Calculated properties

Y2Bi4O9 (C2/m) by PBEsol (remark: doubtful) -> hole effective mass (harmonic mean over directions) 2.541 m_0
SnSi5N8 (F-43m) by GLLB-SC (remark: doubtful) -> hole effective mass (harmonic mean over directions) 1.025 m_0
SnSi3Te8 (C2) by r2SCAN -> hole effective mass (harmonic mean over directions) 0.462 m_0
Ba2MnP2O8 (C2/m), +0.8% biaxial strain in the (001) plane by PBEsol (remark: doubtful) -> hole effective mass (harmonic mean over directions) 1.847 m_0
Xe (Fm-3m) by MS2 -> hole effective mass (harmonic mean over directions) 2.167 m_0
TiS3 (P21/m), +1.5% shear strain between [010] and [001] by GLLB-SC -> hole effective mass (harmonic mean over directions) 0.724 m_0 [lab value: unstrained TiS3 (P21/m): hole mass 0.37 m_e (along a, nano-ARPES)]
Al6As5Sb (Pm) by PBEsol -> hole effective mass (harmonic mean over directions) 0.249 m_0, median energy of optical transitions 4.070 eV
Sr2Ta2O7 (Cmc21) by TASK (remark: doubtful) -> hole effective mass (harmonic mean over directions) 1.848 m_0